Computed values

Crystal, Space group, Case, measured, Theory, Remark, Result
HfTiSe3Te, -, "sheet, on the lattice of HfZrSe3Te", -, PBEsol, doubtful, density of states within about 0.2 eV of the Fermi level 0.187 states/eV per atom
ZrHf3O8, Cm, -, -, PBEsol, -, mean distance from the Hf site to its 6 nearest neighbours 2.072 Å
Fe3LaB4O12, "R32, No. 155", "biaxial ε∥ = +1.5%, (0001) plane", -, rSCAN, not the ground state, largest spin moment on one atom 4.184 μB
Nb2MoCN2, "P-6m2, No. 187", -, -, r2SCAN, -, density 8.248 g/cm³; mean distance to the nearest neighbour 2.195 Å; lattice constant a 2.951 Å; lattice constant c 8.589 Å; mean distance from the Mo site to its 6 nearest neighbours 2.169 Å
Pd2GeSi2, "I4/mmm, No. 139", at the lattice parameters of Ni2GeSi2, -, PBE, -, density of states within about 0.2 eV of the Fermi level 0.238 states/eV per atom
VTaO5, "Pnma, No. 62", -, -, r2SCAN, -, longest distance from V to its first shell of neighbours 1.727 Å
CsB2C6, "Amm2, No. 38", uniaxial strain ε = -1.6% along [010], -, WC, "doubtful: the k-mesh, or the interpolation on it, may be too coarse", density of states within about 0.2 eV of the Fermi level 0.214 states/eV per atom
MnIr, "C2/m, No. 12", "biaxial ε∥ = +0.75%, (001) plane", unstrained MnIr (P4/mmm): volume 13.53 Å³/atom (diffraction), PBEsol, -, volume 13.2 Å³ per atom
TiZrH4, "C2/m, No. 12", "biaxial ε∥ = -1%, (001) plane", -, PBEsol, -, volume 7.9 Å³ per atom
GaS, "R3m, No. 160", -, GaS (P63/mmc): formation enthalpy -196 kJ/mol, revTPSS, doubtful: it includes the strain energy of another functional's geometry, energy of formation -0.64 eV per atom
CdHg3SeTe3, Pmm2, -, -, Stillinger-Weber (force field), -, lowest optical phonon at the zone centre (negative if imaginary) 41.27 cm⁻¹
VBiO4, "P4/nbm, No. 125", +2.4% axial strain along [100] at fixed cross-section, -, PBEsol, -, mean distance to the nearest neighbour 1.853 Å; shortest distance from Bi to its first shell of neighbours 2.445 Å; longest distance from Bi to its first shell of neighbours 2.493 Å
MoW, "Cmmm, No. 65", "biaxial ε∥ = +2%, (100) plane", -, EAM (force field), -, volume 16.2 Å³ per atom
Sn2ZrSr3O9, "Cmmm, No. 65", "biaxial ε∥ = -1%, (010) plane", -, PBE, -, calculated band gap 2.61 eV
CdPbTe2, "P3m1, No. 156", -, -, PET-OMAD-S (machine-learned potential), -, energy of formation -0.22 eV per atom
BiSbTe3, -, 2D slab, -, PBE, -, lattice constant a 4.369 Å; lattice constant b 7.586 Å; mean distance to the nearest neighbour 3.065 Å; height between the outermost atoms 7.526 Å
ZnMg2O3, "P-3m1, No. 164", "biaxial ε∥ = +0.5%, (11-20) plane", -, PBEsol+D3, -, hole mass (harmonic mean over directions) 1.066 m_e
Al2GaN3, "P-3m1, No. 164", "biaxial ε∥ = +1.2%, (0001) plane", -, PBE, -, lattice constant a 2.964 Å; lattice constant c 14.33 Å; density 5.050 g/cm³; mean distance to the nearest neighbour 2.079 Å; shortest distance from N to its first shell of neighbours 2.061 Å; longest distance from N to its first shell of neighbours 2.125 Å
Zr5CN4, "R-3m, No. 166", -, -, PBEsol, -, density of states within about 0.2 eV of the Fermi level 0.336 states/eV per atom
rock-salt BaTe, "Fm-3m, No. 225", uniaxial strain ε = -1.5% along [111], unstrained BaTe (Fm-3m): volume 42.62 Å³/atom (diffraction), PET-OMat-S (machine-learned potential), -, volume 44.3 Å³ per atom
Sn4Ag4LaGd, "P4mm, No. 99", "+2% biaxial strain parallel to (110), zero out-of-plane strain", -, SevenNet-0 (machine-learned potential), -, "energy relative to the unstrained cell 8.372 meV/atom; mean in-plane stress, positive in tension 2.510 GPa"
CuKH3, "I4/mcm, No. 140", uniaxial strain ε = -2.4% along [110], -, PET-OMat-S+D3(BJ) (machine-learned potential), -, volume 11.0 Å³ per atom
GaMn2Ti2C3, "P63/mmc, No. 194", -, -, PBE, -, energy of formation -0.50 eV per atom
GaInZn4O7, "P63/mmc, No. 194", "+2.4% biaxial strain parallel to (0001), zero out-of-plane strain", -, PBE, -, mean distance to the nearest neighbour 2.024 Å; shortest distance from Zn to its first shell of neighbours 2.011 Å; longest distance from Zn to its first shell of neighbours 2.064 Å
NiPt2Co, "Pmmm, No. 47", "biaxial ε∥ = -4.5%, (001) plane", -, PBEsol, -, lattice constant a 2.547 Å; lattice constant b 3.454 Å; lattice constant c 5.585 Å; density 17.16 g/cm³; mean distance to the nearest neighbour 2.547 Å; shortest distance from Ni to its first shell of neighbours 2.547 Å
layered NiLiO2, "R-3m, No. 166", "biaxial ε∥ = +1.6%, (0001) plane", -, PBEsol, -, "density of states within about 0.2 eV of the Fermi level 0.585 states/eV per atom; mean Fermi velocity 1.592 10⁵ m/s; spin polarisation near the Fermi level 99.83 %; largest spin moment on one atom 0.736 μB; energy relative to the unstrained cell 4.054 meV/atom; mean in-plane stress, positive in tension 5.219 GPa"
L12 AlCo3, -, -, -, EAM (force field), -, volume 12.4 Å³ per atom
B2NP, "P3m1, No. 156", "biaxial ε∥ = -1%, (11-20) plane", -, PET-MAD-S 1.6 (machine-learned potential), -, lowest optical phonon at the zone centre (negative if imaginary) 297.4 cm⁻¹
CSi3, "P3m1, No. 156", -, -, PBE, -, lowest optical phonon at the zone centre (negative if imaginary) 138.5 cm⁻¹
SnCdMgGeO6, "R3, No. 146", uniaxial strain ε = +1% along [1-100], -, PBEsol, -, lattice constant a 5.287 Å; lattice constant c 13.74 Å; density 6.393 g/cm³; mean distance to the nearest neighbour 1.972 Å; shortest distance from Cd to its first shell of neighbours 2.168 Å; longest distance from Cd to its first shell of neighbours 2.175 Å
CsCl-type CoHf, -, -, -, LDA, not the ground state; doubtful, density of states within about 0.2 eV of the Fermi level 1.079 states/eV per atom; largest spin moment on one atom 0.000 μB
Mo2Rh3, P-3m1, -, -, LDA, -, density of states within about 0.2 eV of the Fermi level 1.318 states/eV per atom